Computed values

Within r²SCAN, CsInBr3 (Imm2) is found to have a lattice constant a of 9.328 Å, a length of lattice vector b of 14.79 Å, a lattice constant c of 6.521 Å, a mass density of 3.599 g/cc, a mean nearest-neighbor separation of 2.802 Å and an average distance between Cs and its 8 nearest neighbours of 3.784 Å.
zinc-blende gallium antimonide (F-43m) (at 2 GPa) was studied in PBEsol, where its lattice constant a equals 6.040 Å, its mass density equals 5.773 g/cc, its mean nearest-neighbor separation equals 2.615 Å, its minimum distance from Sb to its nearest neighbors equals 2.615 Å, its first-shell Sb bond distance (max.) equals 2.615 Å and its change in cell volume equals -3.506 %. Experiment gives GaSb (F-43m) at ambient pressure a = 6.096 Å (300 K) and a density of 5.61 g/cm³ (300 K).
Within r²SCAN, TiTa2W3 intermetallic (Amm2) is found to have a lattice constant a of 3.196 Å, a length of lattice vector b of 4.567 Å, a lattice constant c of 13.63 Å, a mass density of 16.05 g/cc and a mean nearest-neighbor separation of 2.749 Å.
MgCd2S3 (P-3m1) was studied in r²SCAN, where its lattice constant a equals 3.800 Å, its lattice constant c equals 9.323 Å, its mass density equals 4.917 g/cc and its mean nearest-neighbor separation equals 2.673 Å.
Within r²SCAN, β-germanium nitride (P6_3/m) (at 5 GPa) is found to have a lattice constant a of 7.976 Å, a lattice constant c of 3.058 Å, a mass density of 5.399 g/cc, a mean nearest-neighbor separation of 1.820 Å, a minimum distance from N to its nearest neighbors of 1.818 Å and a first-shell N bond distance (max.) of 1.831 Å. When Ge3N4 (phase not stated) at ambient pressure is measured, the density is 5.25 g/cm³ (300 K). When Ge3N4 (β, P63/m) at ambient pressure is measured, a = 8.028, c = 3.077 Å.
Ti3Mn (Immm) (at 6 GPa) was studied in r²SCAN, where its lattice constant a equals 3.011 Å, its length of lattice vector b equals 4.376 Å, its lattice constant c equals 8.845 Å, its mass density equals 5.659 g/cc, its mean nearest-neighbor separation equals 2.481 Å and its minimum distance from Ti to its nearest neighbors equals 2.423 Å.
Within r²SCAN, AlBNP (Pmm2) (+1.2% uniaxial strain along [001]) is found to have a lattice constant a of 2.765 Å, a length of lattice vector b of 3.342 Å, a lattice constant c of 4.854 Å, a mass density of 3.064 g/cc, a mean nearest-neighbor separation of 1.793 Å and a minimum distance from Al to its nearest neighbors of 1.913 Å.
MgZn2S3 (magnesium zinc sulfide) (Cmc2_1) was studied in r²SCAN, where its lattice constant a equals 11.64 Å, its length of lattice vector b equals 6.722 Å, its lattice constant c equals 6.318 Å, its mass density equals 3.375 g/cc and its mean nearest-neighbor separation equals 2.356 Å.
Cd6ZnS2Se5 (R3m) was studied in r²SCAN, where its lattice constant a equals 4.231 Å, its lattice constant c equals 72.95 Å, its mass density equals 5.279 g/cc and its mean nearest-neighbor separation equals 2.564 Å.
Ta3In intermetallic (P4/mmm) was studied in r²SCAN, where its lattice constant a equals 3.432 Å, its lattice constant c equals 6.355 Å, its mass density equals 14.59 g/cc and its mean nearest-neighbor separation equals 2.868 Å.
Within r²SCAN, cadmium gallate (P-42m) is found to have a lattice constant a of 4.336 Å, a lattice constant c of 5.230 Å, a mass density of 5.333 g/cc, a mean nearest-neighbor separation of 1.902 Å, a minimum distance from O to its nearest neighbors of 1.853 Å and a first-shell O bond distance (max.) of 1.853 Å. In the lab, CdGa2O4 (spinel, Fd-3m) shows a density of 6.62 g/cm³ (X-ray density).
LiSc2TaO6 (lithium scandium tantalum oxide) (R3) (+2.25% biaxial strain in the (0001) plane) was studied in HSE06, where its lattice constant a equals 5.395 Å, its lattice constant c equals 14.22 Å, its mass density equals 5.195 g/cc, its mean nearest-neighbor separation equals 2.019 Å, its minimum distance from Ta to its nearest neighbors equals 1.934 Å and its first-shell Ta bond distance (max.) equals 2.069 Å.
Ba2PdO3 (barium palladium oxide) (Immm) was studied in r²SCAN, where its lattice constant a equals 3.847 Å, its length of lattice vector b equals 4.101 Å, its lattice constant c equals 13.31 Å, its mass density equals 6.784 g/cc, its mean nearest-neighbor separation equals 2.257 Å and its average distance between Ba and its 7 nearest neighbours equals 2.768 Å. In experiments on it, a = 3.836, b = 4.08, c = 13.335 Å (powder X-ray diffraction, on the paper's own axes).
Within r²SCAN, B2AsSb (R3m) (+1.5% uniaxial strain along [1-100]) is found to have a lattice constant a of 3.596 Å, a lattice constant c of 17.43 Å, a mass density of 5.619 g/cc, a mean nearest-neighbor separation of 2.125 Å, a minimum distance from As to its nearest neighbors of 2.060 Å and a first-shell As bond distance (max.) of 2.184 Å.
SrCoO6Br (P312) (+1% uniaxial strain along [0001]) was studied in r²SCAN, where its lattice constant a equals 4.866 Å, its lattice constant c equals 5.495 Å, its mass density equals 4.752 g/cc, its mean nearest-neighbor separation equals 1.901 Å, its minimum distance from O to its nearest neighbors equals 1.818 Å and its first-shell O bond distance (max.) equals 1.872 Å.
MgZnO2 (Pmn21) was studied in r²SCAN, where its lattice constant a equals 3.263 Å, its length of lattice vector b equals 5.474 Å, its lattice constant c equals 5.519 Å, its mass density equals 4.099 g/cc and its mean nearest-neighbor separation equals 1.944 Å.
AlInGa2N2As2 (Pm) (+3% biaxial strain in the (001) plane) was studied in r²SCAN, where its lattice constant a equals 6.090 Å, its length of lattice vector b equals 3.776 Å, its lattice constant c equals 6.250 Å, its mass density equals 5.306 g/cc, its mean nearest-neighbor separation equals 2.140 Å and its minimum distance from Ga to its nearest neighbors equals 1.970 Å.
GaAl3PSb3 (R3m) was studied in r²SCAN, where its lattice constant a equals 4.250 Å, its lattice constant c equals 41.64 Å, its mass density equals 4.184 g/cc and its mean nearest-neighbor separation equals 2.554 Å.
PdP2O6 (Pmna) was studied in HSE06, where its lattice constant a equals 12.44 Å, its length of lattice vector b equals 4.707 Å, its lattice constant c equals 4.375 Å, its mass density equals 3.426 g/cc, its mean nearest-neighbor separation equals 1.569 Å and its minimum distance from O to its nearest neighbors equals 1.491 Å. Experiment gives it a = 12.472, b = 4.571, c = 4.233 Å (diffraction, on the paper's own axes).
Within r²SCAN, ZrNi4Ga intermetallic (F-43m) is found to have a lattice constant a of 6.731 Å, a mass density of 8.620 g/cc and a mean nearest-neighbor separation of 2.509 Å.
Within r²SCAN, RbKS5 (rubidium potassium sulfide) (Cm) is found to have a lattice constant a of 9.147 Å, a length of lattice vector b of 8.762 Å, a lattice constant c of 6.460 Å, a mass density of 2.170 g/cc, a mean nearest-neighbor separation of 2.404 Å and a β angle of the conventional unit cell of 122.6 °.
Pd2AuSn2 intermetallic (P3m1) (at 3 GPa) was studied in r²SCAN, where its lattice constant a equals 4.432 Å, its lattice constant c equals 5.601 Å, its mass density equals 11.28 g/cc, its mean nearest-neighbor separation equals 2.681 Å and its average Pd-site bond length (11 nearest neighbors) equals 2.840 Å.
Within PBEsol, YScZr intermetallic (I4mm) is found to have a lattice constant a of 3.275 Å, a lattice constant c of 14.10 Å, a mass density of 4.946 g/cc and a mean nearest-neighbor separation of 3.173 Å.
Within r2SCAN+D3(BJ), V3S2 (vanadium sulfide) (I4/mmm) (at 3 GPa) is found to have a lattice constant a of 3.060 Å, a lattice constant c of 14.63 Å, a mass density of 5.260 g/cc, a mean nearest-neighbor separation of 2.376 Å, a minimum distance from S to its nearest neighbors of 2.364 Å and a first-shell S bond distance (max.) of 2.424 Å.